Compound & Space group & System & expt. & Method & Remark & Result \\
\hline
Co3SnSi & Pmc21 & - & - & r²SCAN & the magnetic order is undecided & highest magnetic moment on any atom 1.73 Bohr magnetons; μ$_{0M}$ 0.49 T; absolute spin polarisation at the Fermi level 16 %; energy advantage of parallel spin alignment over the best alternative arrangement 1 meV per magnetic atom \\
triclinic Cu$_{2}$SiO$_{3}$(SeO$_{3}$) & #2 & - & - & r2SCAN+rVV10 & - & volumetric mass density 4.29 g cm⁻³; decomposition energy (negative if stable) 55 meV atom⁻¹; cohesive energy 4.73 eV per atom \\
rock salt niobium monocarbide & - & compare: mixture & band gap 0 eV (a metal, no gap) & RPBE & - & bandgap computed using the RPBE functional 0.00 eV \\
triclinic TiSi$_{3}$ & #2 & - & - & r²SCAN & - & magnetic moment per atom 0.00 Bohr magnetons per atom \\